Calculated properties

MoN (space group Pm-3m); RPA@r2SCAN; formation energy per atom -0.3 eV atom⁻¹; vs experiment: MoN (phase not stated): formation enthalpy = -17 kcal/mol, or -0.369 eV/atom
Cu5Ga (space group Cmmm); optB86b-vdW (remark: doubtful: it includes the strain energy of another functional's geometry); formation energy per atom -0.1 eV atom⁻¹
Rb2GeClBr3 (space group Immm); PET-OMAD-S (machine-learned potential); formation energy per atom -1.4 eV atom⁻¹
CuClI (space group P2_1/m); LDA (remark: doubtful: it includes the strain energy of another functional's geometry); formation energy per atom -0.5 eV atom⁻¹
PbSn4O9 (space group C2); optB88-vdW (remark: doubtful: it includes the strain energy of another functional's geometry); formation energy per atom -1.6 eV atom⁻¹
Au2Ag6P (space group Immm); WC (remark: doubtful: it includes the strain energy of another functional's geometry); formation energy per atom 0.0 eV atom⁻¹
Al4Ni3Ag (space group P-4m2); PBEsol; formation energy per atom -0.3 eV atom⁻¹
CaHfNb2O8 (space group I-4m2); MACE-MPA-0 (machine-learned potential); formation energy per atom -3.0 eV atom⁻¹
NiCu3Al3 (space group R3m); r2SCAN; formation energy per atom -0.2 eV atom⁻¹
LaHfNO2 (space group Pmma); PBEsol; formation energy per atom -2.9 eV atom⁻¹
RhIn3 (space group Cmcm); PBEsol; formation energy per atom -0.3 eV atom⁻¹
TiTaNi2Al4 (space group Pmm2); PBEsol; formation energy per atom -0.3 eV atom⁻¹
SnW3Se8 (space group Imm2); WC (remark: doubtful: it includes the strain energy of another functional's geometry); formation energy per atom -0.3 eV atom⁻¹
HfZr2Si2 (space group P3m1); BLYP (remark: doubtful: it includes the strain energy of another functional's geometry); formation energy per atom -0.2 eV atom⁻¹
PbHg2SSe2 (space group P3m1); r2SCAN (remark: doubtful); formation energy per atom -0.3 eV atom⁻¹
CuSO4 (space group I-4); AM05; formation energy per atom -0.9 eV atom⁻¹; vs experiment: CuSO4 (orthorhombic, Pnma): formation enthalpy = -769.9 kJ/mol (298 K)
Hf8W (space group I4/mmm); PET-OMAD-S (machine-learned potential); formation energy per atom 0.1 eV atom⁻¹
TaMoCN (space group P3m1), ordering with P3m1 symmetry, 6% of pairs unlike; PET-MAD-S 1.6 (machine-learned potential); formation energy per atom -0.6 eV atom⁻¹
HfZrCuAuSn4 (space group Pmm2); LDA (remark: doubtful: it includes the strain energy of another functional's geometry); formation energy per atom -0.3 eV atom⁻¹
UNi2 (space group Cmcm); PBEsol; formation energy per atom -0.1 eV atom⁻¹; vs experiment: UNi2 (P63/mmc): formation enthalpy = -113.7 kJ/mol (295 K, solution calorimetry in liquid aluminium)
Ti3Nb3CN5 (space group P3m1); MACE-MPA-0 (machine-learned potential); formation energy per atom -1.3 eV atom⁻¹
Ti6AgSe8 (space group R-3); HSE06; formation energy per atom -1.1 eV atom⁻¹
CoCu2 (space group P-3m1); RPA@PBEsol (remark: doubtful: it includes the strain energy of another functional's geometry); formation energy per atom 0.1 eV atom⁻¹
HfFe4Cu (space group F-43m); PET-OMat-S (machine-learned potential); formation energy per atom -0.1 eV atom⁻¹
SrGaBO4 (space group Pnma); PBEsol; formation energy per atom -2.6 eV atom⁻¹
VMo3B4 (space group Cmc21), Cmc21 order with 40% unlike pairs; PET-OMAD-S (machine-learned potential); formation energy per atom -0.6 eV atom⁻¹
Pt6Se (space group R-3m); PBEsol; formation energy per atom 0.1 eV atom⁻¹
LaTa2Ge2 (space group I4/mmm); rMS-RPBEl; formation energy per atom -0.6 eV atom⁻¹
SrIn2As2 (space group R-3m); r2SCAN+rVV10 (remark: doubtful: it includes the strain energy of another functional's geometry); formation energy per atom -0.8 eV atom⁻¹
Ba2C2Br (space group C2/c); HSE06 (remark: doubtful: it includes the strain energy of another functional's geometry); formation energy per atom -0.8 eV atom⁻¹
Au2HgSnSSe3 (space group Cm); PBEsol; formation energy per atom -0.1 eV atom⁻¹
ZrTeSe (space group P1), ordering with P1 symmetry, 54% of pairs unlike; PBEsol; formation energy per atom -1.0 eV atom⁻¹